GaAlBP<sub>3</sub> [P3m1], tellurium-for-phosphorus substitution (next to 1 B), 1 in 27 by mBEEF => computed widest DOS gap near the Fermi level E<sub>F</sub> 1.471 eV, computed HOMO-LUMO energy gap ΔE<sub>HL</sub> 0.000 eV
Zn2SSe [P1], neutral Zn-on-Se antisite (site 2 of 3), 36-atom cell by r²SCAN => computed widest DOS gap near the Fermi level E<sub>F</sub> 0.933 eV, computed HOMO-LUMO energy gap ΔE<sub>HL</sub> 0.000 eV
NaLiSiH<sub>6</sub> [P312] by HISS => computed widest DOS gap near the Fermi level E<sub>F</sub> 3.966 eV, computed HOMO-LUMO energy gap ΔE<sub>HL</sub> 3.966 eV
LiSrP [P6<sub>3</sub>/mmc], neutral phosphorus vacancy defect, 24-atom cell by DD-RSH-CAM => computed widest DOS gap near the Fermi level E<sub>F</sub> 1.050 eV, computed HOMO-LUMO energy gap ΔE<sub>HL</sub> 0.000 eV, net spin magnetization integrated over the cell 1 μ_B, largest single-site spin moment (m<sub>max</sub>) 0.027 μ_B
α-PbO2-type titanium(IV) oxide, lead-for-titanium substitution, 1 in 8 by r²SCAN => computed widest DOS gap near the Fermi level E<sub>F</sub> 2.518 eV, computed HOMO-LUMO energy gap ΔE<sub>HL</sub> 2.518 eV [observed: TiO2 (Pbcn): band gap = 3.18 eV (powder, nanostructure, valence-loss EELS and UV-VIS diffuse reflectance)]
gallium monosulfide (GaS) [R-3m], nickel-for-sulfur substitution, 1 in 14 by MN12-SX => computed widest DOS gap near the Fermi level E<sub>F</sub> 1.878 eV, computed HOMO-LUMO energy gap ΔE<sub>HL</sub> 1.878 eV [observed: GaS (3-layer polytype, R-3m): band gap = 2.55 eV (film, room-temperature photoluminescence)]
Cd<sub>4</sub>HgZnTe<sub>6</sub> [Cm], neutral zinc-on-cadmium antisite defect (site 2 of 4), 36-atom cell by GGA-PBEsol => computed widest DOS gap near the Fermi level E<sub>F</sub> 0.358 eV, computed HOMO-LUMO energy gap ΔE<sub>HL</sub> 0.358 eV
Mg<sub>5</sub>Zn<sub>3</sub>O<sub>8</sub> [P2/m], neutral magnesium vacancy defect (site 2 of 3), 32-atom cell by B1WC => computed widest DOS gap near the Fermi level E<sub>F</sub> 3.583 eV, net spin magnetization integrated over the cell 2 μ_B, largest single-site spin moment (m<sub>max</sub>) 0.230 μ_B
Ba<sub>2</sub>CaSnTe<sub>4</sub> [P2/m] by optB88-vdW => computed widest DOS gap near the Fermi level E<sub>F</sub> 1.635 eV, computed HOMO-LUMO energy gap ΔE<sub>HL</sub> 1.635 eV
ScAg<sub>3</sub>As<sub>2</sub>O<sub>8</sub> [C2/m] by LDA => computed widest DOS gap near the Fermi level E<sub>F</sub> 0.942 eV, computed HOMO-LUMO energy gap ΔE<sub>HL</sub> 0.942 eV
Mg<sub>2</sub>SnGeN<sub>4</sub> [Pmn2<sub>1</sub>], lead-for-tin substitution, 1 in 4 by BEEF-vdW => computed widest DOS gap near the Fermi level E<sub>F</sub> 1.312 eV, computed HOMO-LUMO energy gap ΔE<sub>HL</sub> 1.312 eV
Rb<sub>4</sub>HfTe<sub>4</sub> [I-42m], sulfur-for-tellurium substitution, 1 in 16 by HSE06 => computed widest DOS gap near the Fermi level E<sub>F</sub> 3.148 eV, computed HOMO-LUMO energy gap ΔE<sub>HL</sub> 3.148 eV
MgCdHgS<sub>3</sub> [Cm], zinc-for-mercury substitution (site 2 of 2), 1 in 4 by HSE06 => computed widest DOS gap near the Fermi level E<sub>F</sub> 2.217 eV, computed HOMO-LUMO energy gap ΔE<sub>HL</sub> 2.217 eV
Sc2In2GaN5 [R3m], C substituting for N (next to 6 Sc), 20% C by HSE06 => computed widest DOS gap near the Fermi level E<sub>F</sub> 0.349 eV, computed HOMO-LUMO energy gap ΔE<sub>HL</sub> 0.000 eV
O3-lithium chromite, nitrogen-for-oxygen substitution, 1 in 14 by HSE06 (remark: not the ground state; doubtful) => computed widest DOS gap near the Fermi level E<sub>F</sub> 2.162 eV
InGaZnO4 [Cmcm] by HSE06 => computed widest DOS gap near the Fermi level E<sub>F</sub> 2.750 eV, computed HOMO-LUMO energy gap ΔE<sub>HL</sub> 2.750 eV [observed: InGaZnO4 (R-3m): band gap = 3.5 eV (single crystal)]